Q: What does DFT-PBEsol give for Mg8 Pb3 Si1 in Pm-3m, no. 221?
A: The average volume per atom is 25.0 Å3/atom.

Task: estimate the Vashishta (force field) result for 3C-SiC in F-43m, no. 216 (uniaxial strain ε = -2% along [110]).
Answer: average volume per atom 10.2 Å3/atom
Experiment gives unstrained SiC (F-43m) a volume of 10.35 Å³/atom (diffraction).

Q: What does DFT-r2SCAN give for Hf1 Si1 W1 in P3m1, no. 156?
A: The average volume per atom is 17.8 Å3/atom.

Task: estimate the DFT-PBE result for zinc-blende BP in F-43m.
Answer: average volume per atom 11.7 Å3/atom
Experimentally, BP (F-43m) has a volume of 11.77 Å³/atom (diffraction).

Q: What does PET-OMAD-S (machine-learned potential) give for MgO in Fm-3m (+2.4% biaxial strain in the (001) plane)?
A: The average volume per atom is 9.7 Å3/atom.
In experiments on unstrained MgO (Fm-3m), the volume is 9.33 Å³/atom (298 K, diffraction).

Q: What does DFT (LDA) give for Ge1 N2 Zn1 in R3m, no. 160?
A: The average volume per atom is 11.4 Å3/atom.
Experimentally, Ge1 N2 Zn1 (Pna21) has a volume of 11.40 Å³/atom (diffraction).

Task: estimate the r²SCAN+SOC result for Al2 Cu1 Ru1 in P4/mmm, no. 123.
Answer: average volume per atom 13.1 Å3/atom

Task: estimate the DFT (LDA) result for ScAl2N3 in I-4m2.
Answer: average volume per atom 11.3 Å3/atom

Q: What does DFT-r2SCAN give for B2 CoAl in Pm-3m, no. 221 (pressurized to 15 GPa)?
A: The average volume per atom is 10.5 Å3/atom.

Task: estimate the DFT-PBEsol result for ordered Ga0.25Al0.75Sb in I-42m, no. 121.
Answer: average volume per atom 29.2 Å3/atom

Q: What does PET-OMAD-S (machine-learned potential) give for Ag1 Li1 in R-3m, no. 166?
A: The average volume per atom is 15.0 Å3/atom.
In experiments on Ag1 Li1 (Pm-3m), the volume is 15.90 Å³/atom (diffraction).

Q: What does DFT-PBEsol give for Ge5 Si1 in P3m1, no. 156 ((11-20) biaxial strain, ε = +2.25%)?
A: The average volume per atom is 23.2 Å3/atom.

Task: estimate the DFT (LDA) result for A15 Mo3Ge.
Answer: average volume per atom 14.5 Å3/atom

Task: estimate the DFT-r2SCAN result for Si1 Ti1 in Fm-3m, no. 225.
Answer: average volume per atom 16.5 Å3/atom

Q: What does DFT-PBEsol give for ordered Ge0.25Si0.75 in P3m1, no. 156?
A: The average volume per atom is 20.6 Å3/atom.

Task: estimate the DFT-PBEsol result for Ag1 In2 Ti1 in P3m1, no. 156.
Answer: average volume per atom 20.2 Å3/atom